Simulation summary

Co1 F6 Hg1 Mn1 (space group P4_2nm, no. 102) by r2SCAN => net moment 0.89 μB per atom
Fe6 Ga1 Ta1 (space group P4/mmm, no. 123), +3% [001] uniaxial strain, lateral dimensions fixed by PBEsol => net moment 1.44 μB per atom
In4 Mn2 Sc1 (space group I4/mmm, no. 139) by HISS => net moment 1.21 μB per atom
Co6 Rh1 Ru3 (space group P3m1, no. 156), uniaxially strained by +3% along [1-100] by HSEsol (remark: doubtful) => net moment 1.49 μB per atom
Fe1 Ir3 (space group I4/mmm, no. 139) by TM => net moment 0.78 μB per atom
Cr1 Pd3 (space group I4/mmm, no. 139), biaxially strained by -2.4% in the (001) plane, cell otherwise fixed by PBEsol+SOC => net moment 0.61 μB per atom
Fe3 Ni1 (space group P4/mmm, no. 123) by PBEsol => net moment 2.07 μB per atom
Au1 Ga1 Ni1 Ti1 (space group F-43m, no. 216), keeping the TiPdNiGa lattice by LDA (VWN) => net moment 0.00 μB per atom
Co1 Ir3 Ru2 (space group Amm2, no. 38), uniaxially strained by -2% along [100] by LDA => net moment 0.08 μB per atom
Fe2 Mn1 Si1 (space group Fm-3m, no. 225), +1.5% equibiaxial strain in (001) by HSE06 => net moment 1.89 μB per atom [lab value: unstrained Fe2 Mn1 Si1 (Fm-3m): saturation moment per atom 0.4625 μB (2 K, spontaneous magnetization)]
LaVNO (space group P4/mmm) by WC => net moment 0.00 μB per atom
zircon GdVO4, uniaxially strained by -0.8% along [001] by r2SCAN => net moment 1.17 μB per atom
Co1 Sb1 Ta5 V1 (space group Pmm2, no. 25) by r2SCAN => net moment 0.33 μB per atom
TlRhCrO6 (space group P312) by BLYP (remark: doubtful) => net moment 0.01 μB per atom
C1 Cr4 S1 Zn2 (space group P-3m1, no. 164) by PBEsol+SOC (remark: not the ground state) => net moment 0.29 μB per atom
clinopyroxene MnGeO3, ferromagnetic configuration by PBEsol => net moment 1.00 μB per atom
Al1 Mn1 Pt2 (space group Cmmm, no. 65) by HSE06 (remark: not the ground state) => net moment 1.16 μB per atom
Cr1 Cu1 S3 Sr1 (space group P2_1/m, no. 11), parallel spins by r2SCAN => net moment 0.50 μB per atom
Gd1 O2 (space group Fm-3m, no. 225) by PBEsol => net moment 2.00 μB per atom
Al1 Co2 Cu4 (space group C2/m, no. 12), -3% equibiaxial strain in (001) by GAM => net moment 0.37 μB per atom
Cr2NiZn (space group P4/mmm) by PBEsol+SOC => net moment 0.00 μB per atom
CoNi7B4 (space group Cmm2) by PBEsol+SOC => net moment 0.06 μB per atom
FeAl5 (space group P-62m), spins ferromagnetic by rMS-RPBEl => net moment 0.10 μB per atom
Cu1 O6 V2 (space group Amm2, no. 38) by PBEsol => net moment 0.11 μB per atom